DFT results

CdGaHf4N2 (P-6m2, no. 187) | mBEEF | volume 16 Å3/atom
CoFe8Ni3 (P2/m, no. 10), in the unit cell of CoFe8Pt3 | GGA-PBEsol | electronic density of states near the Fermi level (within about 0.4 eV) 1.108 states/eV per atom | spin polarization P close to the Fermi level -58.21 % | maximum spin magnetic moment on a single atom 2.755 μ_B
BrRhSe (P3m1, no. 156) | HSE | computed minimum direct band gap 2.150 eV
IrNb (P2/m, no. 10) | GGA-PBEsol | formation energy per atom -0.5 eV per atom
TiIr (P4/mmm), -2.4% uniaxial strain along [001] | OFR2 | electronic density of states near the Fermi level (within about 0.2 eV) 0.936 states/eV per atom | mean Fermi velocity ⟨v_F⟩ 4.175 10⁵ m/s | stress along the uniaxial loading direction (positive for tension) -5.367 GPa
HfSe2SnTe2 (Pm, no. 6) | rev-vdW-DF2 | formation energy per atom -0.6 eV per atom
gallium monosulfide (GaS) (P6_3/mmc, no. 194), atoms initially in the NiAs-type arrangement | LDA (remark: doubtful) | electronic density of states near the Fermi level (within about 0.2 eV) 0.294 states/eV per atom
dicalcium manganate (Ca2MnO4) (I4/mmm, no. 139) | LDA (remark: not the ground state) | net magnetization 0.4 μ_B/atom
BaSrTiS4 (I4mm) | r²SCAN (remark: doubtful: the gap is so narrow that the bands may be crossed or inverted) | computed bandgap energy 0.1 eV
TaVPd (P4mm), at 3 GPa | SG4 | electronic density of states near the Fermi level (within about 0.2 eV) 0.900 states/eV per atom
Co3IrNi2Ru2 (Pmmm, no. 47), biaxially strained by -1.5% in the (001) plane | LDA | electronic density of states near the Fermi level (within about 0.2 eV) 1.398 states/eV per atom | spin polarization P close to the Fermi level -13.37 % | maximum spin magnetic moment on a single atom 1.222 μ_B
Al6CoPtRu4 (P4/mmm, no. 123) | WC (remark: doubtful: it includes the strain energy of another functional's geometry) | formation energy per atom -0.7 eV per atom
Ti5WZn2 (I4/mmm) | HSE (remark: doubtful: the cell is unstable against strain in DFT) | elastic modulus C11 207.9 GPa | elastic modulus C12 98.03 GPa | elastic modulus C13 117.8 GPa | elastic modulus C33 158.3 GPa | elastic modulus C44 102.8 GPa
CrPd6Y (P4/mmm, no. 123) | HSE (remark: not the ground state; doubtful: it includes the strain energy of another functional's geometry) | formation energy per atom -0.6 eV per atom
Ba2GaO6W (Fm-3m, no. 225) | PET-MAD-S 1.6 (machine-learned potential) (remark: without LO-TO splitting) | highest-frequency Γ mode without LO–TO splitting 723 cm⁻¹
arsenic(V) chloride (AsCl5) (P2_1/c, no. 14), in the unit cell of SbCl5 | r2SCAN+D3(BJ) | avg. NN distance r_NN 2.183 Å | average nearest-neighbor distance at the 6-coordinate As site 2.389 Å
C10H6O6 (C2/c, no. 15), external pressure of 1 GPa | GW (G₀W₀@HSE06) | computed minimum direct band gap 4.930 eV
CoFe2Mn3 (P2/m, no. 10) | MEAM (force field) | volume 12 Å3/atom
PdWZr6 (I4/mmm, no. 139) | r2SCAN+D3(BJ)-ATM | electronic density of states near the Fermi level (within about 0.2 eV) 1.106 states/eV per atom
bixbyite diindium trioxide (Ia-3, no. 206), biaxially strained by +0.75% in the (111) plane | SevenNet-l3i5 (machine-learned potential) | volume 14 Å3/atom; vs expt.: unstrained In2O3 (Ia-3): volume = 12.94 Å³/atom (diffraction)
Br6MnSr2 (R-3, no. 148) | LDA (remark: doubtful: it includes the strain energy of another functional's geometry) | formation energy per atom -1.8 eV per atom
S8VW3 (P-6m2, no. 187) | LDA (remark: doubtful) | volume 17 Å3/atom
rock-salt GaN (Fm-3m), +1.5% biaxial strain in the (110) plane, other dimensions held | DD-RSH-CAM | computed bandgap energy 2.1 eV; vs expt.: unstrained GaN (wurtzite, P63mc): band gap = 3.5 eV
ZrCoSi (Pnma), -3% biaxial strain in the (100) plane | r2SCAN+SOC | electronic density of states near the Fermi level (within about 0.4 eV) 0.627 states/eV per atom